Calculated properties

## Nb3In [Pm-3n], -0.75% uniaxial strain along [110]
r²SCAN results
cell volume per atom: 18.7 Å^3/atom
lab value: unstrained Nb3In (Pm-3n): volume = 18.64 Å³/atom (diffraction)

## RuFe₂ZnC [P4/mmm, #123], +1.2% strain applied along the [001] axis
PBEsol+SOC results
calculated VBM–CBM gap: 0.00 eV

## Ba3SiBr2 [Immm]
r²SCAN results
heat of formation: -1.58 eV atom⁻¹

## La₂Pt₈NiPd [P6̄m2, #187]
MACE-MPA-0 (machine-learned potential) results
cell volume per atom: 18.7 Å^3/atom

## SiO₂ [P6₃22, #182], -2% strain applied along the [11̄00] axis
PBEsol+D3(BJ) results
calculated VBM–CBM gap: 6.08 eV
lab value: unstrained SiO2 (phase not stated): band gap = 9.0 eV (indirect)

## PtPdAgGa [P4mm, #99]
GGA-PBEsol results
remark: without LO-TO splitting
highest Γ-point phonon frequency: 225 1/cm

## Pb₂NbO₄ [I4/mmm, #139]
HSE results
near-Fermi-level density of states (DOS, window half-width ≈ 0.2 eV): 0.360 states/eV per atom

## WVPd₄ [P4/mmm, #123]
PBEsol+SOC results
near-Fermi-level density of states (DOS, window half-width ≈ 0.2 eV): 0.917 states/eV per atom

## Co₅Ir [P4/mmm, #123], biaxial ε∥ = -0.5%, (001) plane
r²SCAN results
calculated VBM–CBM gap: 0.00 eV

## Ag₂CuAl₄ [R3m, #160], biaxial ε∥ = -3%, (0001) plane
GGA-PBEsol results
near-Fermi-level density of states (DOS, window half-width ≈ 0.2 eV): 0.287 states/eV per atom
mean in-plane stress σ∥ (positive = tensile): -5.450 GPa

## Sn₂HfS₆, 2D sheet
GGA-PBEsol results
softest optical mode frequency at q = 0 (negative if unstable): 26.78 1/cm

## Ce₂O₂Cl₅ [Cmmm, #65], (010) in-plane biaxial strain of -2.25%, no out-of-plane cell relaxation
HSE results
near-Fermi-level density of states (DOS, window half-width ≈ 0.2 eV): 0.367 states/eV per atom